{"formula": "Li3Mn2Ni2O8", "sg": "P-1, No. 2", "xc": "DFT (r2SCAN)", "largest on-site spin moment [μB]": 2.910}
{"formula": "Co3Ni11As4P3", "sg": "P-6, No. 174", "xc": "DFT-PBE", "largest on-site spin moment [μB]": 0.000}
{"formula": "Pb3NiNb2O9", "sg": "Cm, No. 8", "xc": "PBE+U", "largest on-site spin moment [μB]": 1.800}
{"formula": "CsNa7Co2O6", "sg": "C2/m, No. 12", "xc": "DFT (r2SCAN)", "largest on-site spin moment [μB]": 2.510}
{"formula": "Pb2NiWO6", "sg": "Fm-3m", "case": "+2% uniaxial strain along [001]", "xc": "hybrid DFT (HSE06)", "largest on-site spin moment [μB]": 1.747}
{"formula": "hexagonal FeSe", "sg": "P63/mmc", "xc": "HSE03", "largest on-site spin moment [μB]": 3.506}
{"formula": "GdBGeO5", "sg": "P31, No. 144", "xc": "PBE+U", "largest on-site spin moment [μB]": 6.840}
{"formula": "Fe3NiCr2O8", "sg": "C2/m, No. 12", "xc": "PBE+U", "largest on-site spin moment [μB]": 4.270}
{"formula": "AgPdVF6", "sg": "P31c, No. 159", "xc": "DFT (r2SCAN)", "largest on-site spin moment [μB]": 1.690}
{"formula": "Ni2SiO4", "sg": "Fd-3m, No. 227", "case": "ferromagnetic", "xc": "RPBE", "largest on-site spin moment [μB]": 1.618, "experiment": "Ni2SiO4 (Pnma): ordered moment = 2.08 μB (for Ni, the larger of two sites' moments, at 2 K, by neutron diffraction, on a powder)"}
{"formula": "Pb2MnHgO4", "sg": "P4/mmm", "case": "at 7.5 GPa", "xc": "RPBE", "largest on-site spin moment [μB]": 2.455}
{"formula": "La2RuAlO6", "sg": "P4/mmm, No. 123", "case": "pressurized to 7.5 GPa", "xc": "DFT-PBE", "remark": "doubtful", "largest on-site spin moment [μB]": 0.000}
{"formula": "Mn11IrRh3", "sg": "Fm-3m", "xc": "DFT-PBE", "largest on-site spin moment [μB]": 3.420}
{"formula": "TiNbO4", "sg": "I-4m2, No. 119", "xc": "HSEsol", "largest on-site spin moment [μB]": 0.491}
{"formula": "Cu2NiF6", "sg": "P42/mnm", "xc": "PBE+U", "largest on-site spin moment [μB]": 1.830}
{"formula": "AgCrSeTe", "sg": "R3m, No. 160", "case": "(0001) in-plane biaxial strain of +3%, no out-of-plane cell relaxation", "xc": "MS2", "largest on-site spin moment [μB]": 2.788}
{"formula": "Mn3Ge", "sg": "P63/mmc", "xc": "DFT (LDA)", "largest on-site spin moment [μB]": 1.367, "experiment": "ordered moment = 2.4 μB (D0_19, for Mn, 77 K, composition Mn3.4Ge)"}
{"formula": "Li12Mn4SO11", "sg": "Amm2, No. 38", "case": "(010) plane strained biaxially by +3%", "xc": "DFT (r2SCAN)", "remark": "not the ground state", "largest on-site spin moment [μB]": 3.079}
{"formula": "CrAsS4", "case": "ultrathin sheet, ε_biax = +1.5% in plane", "xc": "DFT (r2SCAN)", "remark": "not the ground state", "largest on-site spin moment [μB]": 2.997, "E_strain [meV/atom]": 3.336, "mean in-plane stress (σ_xx + σ_yy)/2 (negative in compression) [N/m]": 1.069}
{"formula": "NiI2", "sg": "C2/m", "case": "-0.8% uniaxial strain along [100]", "xc": "rVV10", "largest on-site spin moment [μB]": 1.250, "E_strain [meV/atom]": 0.361, "σ_uniaxial (tensile > 0) [GPa]": -0.494, "experiment": "unstrained NiI2 (C2/m): ordered moment = 1.6 μB (for Ni, 4.2 K)"}
{"formula": "ordered MnS0.5Se0.5", "sg": "R-3m, No. 166", "case": "(0001) in-plane biaxial strain of +4.5%, no out-of-plane cell relaxation", "xc": "DFT (r2SCAN)", "largest on-site spin moment [μB]": 4.415, "E_strain [meV/atom]": 38.61, "mean in-plane stress σ_∥ (positive = tensile) [GPa]": 6.992}
{"formula": "NiZn2MoO6", "sg": "R3, No. 146", "xc": "PBE+U", "largest on-site spin moment [μB]": 1.790}
{"formula": "BiMn5Co2O12", "sg": "C2/m, No. 12", "xc": "PBE+U", "largest on-site spin moment [μB]": 4.000}
{"formula": "MnGa4", "sg": "Im-3m", "xc": "DFT-PBE", "largest on-site spin moment [μB]": 1.228, "experiment": "ordered moment = 0.8 μB (for Mn, at 1.5 K, by neutron powder diffraction, on a polycrystal)"}